Q: What does WC give for the neutral As vacancy (next to 3 Al and 1 Ga) in GaAl2As3 (space group #156) (in-plane biaxial strain of +1%, (0001) orientation (pseudocubic {111}), 54-atom simulation cell) (remark: doubtful)?
A: The total magnetization of the cell is 0.483 μB and the maximum site-projected spin moment is 0.027 μB.

Task: estimate the PBE+D3(BJ) result for a two-dimensional structure of NbMoWS6 (space group #1) (1-layer slab).
Answer: calculated bandgap energy 0.00 eV

Task: estimate the PBE+D2 result for a two-dimensional structure of beta-ZrNCl (1-layer slab).
Answer: ionization energy 6.68 eV

Task: estimate the GGA-PBE result for rosiaite (PbSb2O6).
Answer: shear modulus (VRH average) 41.51 GPa, E_Hill 108.0 GPa, elastic stiffness constant C11 198.8 GPa, elastic stiffness constant C12 97.82 GPa, elastic stiffness constant C13 51.28 GPa and elastic stiffness constant C33 93.94 GPa

Task: estimate the DFT-LDA result for LiO4I (space group I41/a) (remark: doubtful: it includes the strain energy of another functional's geometry).
Answer: formation energy -0.96 eV/atom

Task: estimate the PBE+D3(BJ) result for a Br-for-S substitution in CdZnSeS (space group #24) (sublattice concentration 1/8) (remark: doubtful: it includes the strain energy of another functional's geometry).
Answer: energy of substitution 1.11 eV

Task: estimate the GGA-PBEsol result for the (0 1 0) CeSi surface (space group #62) (film 5.8 angstroms in thickness).
Answer: average DOS within approximately ±0.2 eV of the Fermi level 2.999 states/eV per atom, electron spin polarization in an energy window around E_F 71.60 % and maximum site-projected spin moment 0.889 μB

Q: What does GGA-PBEsol give for a Te-for-Br substitution in rock-salt NaBr (sublattice concentration 1/16) (remark: doubtful: it includes the strain energy of another functional's geometry)?
A: The energy of substitution is 3.50 eV.

Q: What does HSE06@PBE give for a two-dimensional structure of Al2TeSe (remark: doubtful)?
A: The conduction band minimum below the vacuum level is 3.38 eV.

Task: estimate the r²SCAN result for the (11-20) IrCuAl4 surface (space group #166) (film 4.1 angstroms in thickness) (remark: doubtful: it includes the strain energy of another functional's geometry).
Answer: surface energy 1.53 J m-2

Task: estimate the r²SCAN result for TiSn3S4TeSe3 (space group Cm).
Answer: average nearest-neighbor distance around Te (CN = 4) 3.030 angstrom and average nearest-neighbor distance around Se (CN = 4) 2.899 angstrom

Task: estimate the GGA-PBE result for a sheet of MoSSe (space group P-3m1) (3 layers) (remark: doubtful).
Answer: conduction band minimum below the vacuum level 4.68 eV

Q: What does HSE give for the (100) surface of CrNbO4 (space group I-4m2) (3.9 Å film)?
A: The calculated bandgap energy is 3.21 eV.
In experiments on bulk CrNbO4 (alloy, P42/mnm), the band gap is 2.39 eV (UV-vis diffuse reflectance).

Task: estimate the MACE-MPA-0 (machine-learned potential) result for Zn substituting for Al (site 2 of 2) in InGaAl2O6 (space group R3) (1 in 8).
Answer: energy of substitution 4.73 eV

Task: estimate the GGA-PBEsol result for the (1 1 0) AuAlGa surface (space group #216) (film 10.6 angstroms in thickness).
Answer: WF 4.59 eV

Task: estimate the DFT-LDA result for the (0 1 0) double perovskite MgLa2TiO6 surface (film 5.7 angstroms in thickness).
Answer: conduction band minimum below the vacuum level 2.26 eV

Q: What does HSE06@PBE give for a sheet of BN (space group P-6m2) (1 layer)?
A: The calculated bandgap energy is 5.65 eV.
Experimentally, BN (P-6m2) has an optical gap of 6.15 eV (nanostructure, 1 layer, 4 K, deep-UV reflectance contrast).

Q: What does HSE give for MgZnO2 (space group #156)?
A: The calculated largest gap near E_F is 3.352 eV and the calculated electronic gap between occupied and empty levels is 3.352 eV.
Experiment gives Mg0.5Zn0.5O (alloy) a band gap of 4.5 eV (film, metastable solid solution).

Task: estimate the GGA-PBEsol result for the (110) surface of PtGa (space group P213) (10.4 Å film).
Answer: surface energy 1.43 J m-2

Q: What does PET-MAD-S 1.6+D3(BJ) (machine-learned potential) give for the (1 0 1) body-centered tetragonal C surface (film thickness: 4.3 Å, termination: H)?
A: The surface energy γ relative to the bulk crystal and gas-phase H2 is -0.394 J m-2.

Task: estimate the AM05 result for Zr4CN3 (space group #10).
Answer: average DOS within approximately ±0.4 eV of the Fermi level 0.277 states/eV per atom

Task: estimate the MACE-MPA-0+D3(BJ) (machine-learned potential) result for TaVO5 (space group #11).
Answer: V/N 12.2 A^3/atom
Measurements on TaVO5 (Pnma) find a volume of 16.19 Å³/atom (diffraction).

Q: What does GGA-PBE give for a neutral Sb-on-Ga antisite (site 3 of 4) in Ga4AlSb5 (space group Cm) (30-atom cell) (remark: doubtful)?
A: The total magnetization of the cell is 0.445 μB and the maximum site-projected spin moment is 0.042 μB.

Task: estimate the PET-OMat-S (machine-learned potential) result for the (001) surface of Ta2NbGe3Si3 (space group C2) (13.3 Å film).
Answer: surface energy 1.71 J m-2

Q: What does GGA-PBEsol give for a neutral Sc vacancy in YScAl2N4 (space group R-3m) (32-atom cell, from the pure elements)?
A: The formation energy is 9.40 eV.

Task: estimate the HSE result for InAl2PAs2 (space group #44).
Answer: calculated bandgap energy 1.95 eV

Task: estimate the LDA+SOC result for Nb4AsP3 (space group #25) (-2% biaxial strain in the (001) plane, {001} in the parent tetragonal cell).
Answer: average DOS within approximately ±0.4 eV of the Fermi level 0.292 states/eV per atom

Q: What does MACE-MPA-0 (machine-learned potential) give for a neutral N vacancy in rock-salt InN (space group Fm-3m) (32-atom cell, In-rich)?
A: The formation energy is 1.42 eV.

Q: What does PET-OMAD-S+D3(BJ) (machine-learned potential) give for a two-dimensional structure of MoSeTe (space group #186) (4-layer)?
A: The energy of cleavage is 1.05 J m-2.

Task: estimate the GGA-PBE result for the (001) surface of ZnP2O6 (space group C2/c) (9.5 Å film).
Answer: conduction band minimum below the vacuum level 4.83 eV

Task: estimate the PBE0@PBE result for the (110) surface of zinc-blende InP (space group F-43m) (8.4 Å film).
Answer: conduction band minimum below the vacuum level 3.48 eV
Measurements on it find an electron affinity of 4.38 eV (single crystal, (110) face, photoelectric threshold minus gap).

Task: estimate the WC result for the (0 0 1) rock-salt ZrN surface (space group #225) (film 6.8 angstroms in thickness) (remark: doubtful: it includes the strain energy of another functional's geometry).
Answer: surface energy 1.62 J m-2